First-principles data

Crystal & Space group & System & Theory & Remark & Result & experiment \\
\hline
wolframite NiWO$_4$ & - & aluminum substituting for tungsten, 25% Al & PBEsol+DMFT & not the ground state & largest lasting moment of a d shell in the paramagnet 1.778 μB; largest instantaneous moment of a d shell 1.848 μB & - \\
orthorhombic Y$_2$NiGe$_6$ & Amm2, #38 & (010) surface, 4.0 Å film & DFT (r2SCAN) & - & density of states within about 0.2 eV of the Fermi level 0.501 states/eV per atom & - \\
Ta4NbV3C8 & Pmm2 & P substituting for C (site 4 of 6), 1 in 16 & rMS-RPBEl & doubtful: it includes the strain energy of another functional's geometry & substitution energy 1.93 eV & - \\
trigonal ordered Hf$_{0.6}$Ti$_{0.4}$Se$_2$ & P$\bar{3}$m1, #164 & iodine substituting for selenium (site 3 of 5), 1 in 30 & r²SCAN+D3(BJ) & - & substitution energy 0.53 eV & - \\
LiMgPtSb & F-43m & - & hybrid DFT (HSE06) & - & density of states within about 0.2 eV of the Fermi level 0.069 states/eV per atom & - \\
monoclinic Co$_2$Ni$_2$Si$_3$Ge$_5$ & Cm, #8 & neutral missing germanium atom (next to 2 Co, 2 Ge, 2 Ni and 5 Si), 36-atom cell & BEEF-vdW & - & density of states within about 0.4 eV of the Fermi level 0.339 states/eV per atom & - \\
rhombohedral perovskite BiAlO$_3$ & - & chromium substituting for aluminum, 1 in 8 & DFT-PBEsol & - & substitution energy 2.89 eV & - \\
tetragonal TaCu$_2$Al & P4mm, #99 & neutral tantalum on the aluminum site, 32-atom cell & r²SCAN+SOC & - & density of states within about 0.4 eV of the Fermi level 0.393 states/eV per atom & - \\
monoclinic KScTeS & C2/m, #12 & - & DFT (r2SCAN) & - & lattice constant a 16.23 Å; lattice constant b 4.063 Å; lattice constant c 6.888 Å; density 3.565 g/cm³; mean distance to the nearest neighbour 2.810 Å; β of the conventional cell 91.21 ° & - \\
tetragonal AuZn$_2$Ga & P4/mmm, #123 & (110) surface, 7.4 Å film & DFT (r2SCAN) & - & mean distance to the nearest neighbour 2.582 Å; distance between the film's outermost nuclei 5.084 Å; shortest distance between two atoms 2.567 Å & - \\
monoclinic Sr$_4$Pb$_4$Si$_3$Ge & Pm, #6 & - & DFT (r2SCAN) & - & density of states within about 0.4 eV of the Fermi level 0.495 states/eV per atom; energy of mixing from SrPbSi and SrPbGe in the Pnma structure 0.015 meV/atom & - \\
orthorhombic Fe$_2$AgS$_3$ & Cmce, #64 & nitrogen substituting for sulfur (4-fold site), 1 in 12 & SevenNet-0 (machine-learned potential) & - & substitution energy 1.69 eV & - \\
tetragonal YRe$_4$Si$_2$ & P4$_2$/mnm, #136 & (001) surface, 6.2 Å film & DFT-PBEsol & - & density of states within about 0.2 eV of the Fermi level 0.728 states/eV per atom & - \\
α-BaZrP2O8 & C2/m & neutral O vacancy (site 1 of 3), 36-atom cell, from the pure elements & AM05 & - & formation energy 4.60 eV & - \\
rhombohedral Mg$_5$Y & R32, #155 & (10$\bar{1}$0) surface, 4.8 Å film & vdW-DF-C09 & - & calculated band gap 0.00 eV & - \\
LiBC & P-6m2 & - & DFT (r2SCAN) & - & bulk modulus 158 GPa & - \\
orthorhombic SrAu$_2$SnS$_4$ & I222, #23 & (010) surface, 15.2 Å film & DFT (r2SCAN) & - & surface energy 0.37 J/m2 & - \\
NbSn2PtTe7Se & Pm & - & SCAN+rVV10 & - & formation energy -0.24 eV/atom & - \\
monoclinic HfNb$_5$C$_4$ & C2/m, #12 & (100) surface, 19.9 Å film & hybrid DFT (HSE06) & - & work function 4.32 eV & - \\
trigonal Au$_4$AgCu$_2$Sn$_5$ & P3m1, #156 & neutral silver on the tin site (site 5 of 5), 36-atom cell, from the pure elements & mBEEF & doubtful: it includes the strain energy of another functional's geometry & formation energy 0.63 eV & - \\
trigonal ScAl$_5$N$_6$ & P3m1, #156 & neutral missing nitrogen atom (site 2 of 6), 48-atom cell & DFT (r2SCAN) & - & net spin moment of the cell 1 μB; largest spin moment on one atom 0.096 μB & - \\
hcp Al & - & - & DFT (r2SCAN) & - & density of states within about 0.4 eV of the Fermi level 0.376 states/eV per atom & - \\
tetragonal YAg$_2$Si$_2$ & I4/mmm, #139 & titanium substituting for yttrium, 1 in 5 & hybrid DFT (HSE06) & - & substitution energy 2.62 eV & - \\
shandite-type Pd$_3$Pb$_2$Se$_2$ & - & tin substituting for lead (6-fold site), 1 in 8 & r²SCAN+SOC & - & density of states within about 0.4 eV of the Fermi level 0.373 states/eV per atom & - \\
ScSiSe3 & R-3 & - & rVV10 & - & formation energy -1.02 eV/atom & - \\
Hg2Al5In3Sb8Te2 & Pm & - & DFT (r2SCAN) & - & mean distance from In to its 4 nearest neighbours 2.816 Å; mean distance from Al to its 4 nearest neighbours 2.694 Å & - \\
orthorhombic InAlB$_2$P$_4$ & Pmm2, #25 & - & HISS & - & calculated widest gap near the Fermi level 1.437 eV; calculated gap between filled and empty levels 1.437 eV & - \\
gamma-GaSe & - & - & rVV10 & - & calculated widest gap near the Fermi level 0.300 eV; calculated gap between filled and empty levels 0.300 eV & band gap 2.0 eV \\
FeAuSb4 & P21/c & (001) surface, 12.9 Å film & DFT (r2SCAN) & - & calculated band gap 0.00 eV & - \\
PdSeS & P3m1 & Cl substituting for S, 1 in 9 & r²SCAN+D3(BJ) & - & lattice constant a 3.648 Å; lattice constant c 4.890 Å; mean distance from the doped site to its 3 nearest neighbours 2.555 Å; change in volume per atom 1.784 % & - \\
tetragonal YNi$_4$Sb$_2$ & P4$_2$/mnm, #136 & - & optB86b-vdW & - & density of states within about 0.4 eV of the Fermi level 0.790 states/eV per atom & - \\
trigonal Ti$_3$Ta$_4$SiC$_4$ & P3m1, #156 & niobium substituting for tantalum (site 1 of 4), 1 in 16 & DFT (r2SCAN) & - & lattice constant a 3.084 Å; lattice constant c 18.76 Å; mean distance from the doped site to its 12 nearest neighbours 3.048 Å; change in volume per atom 0.053 % & - \\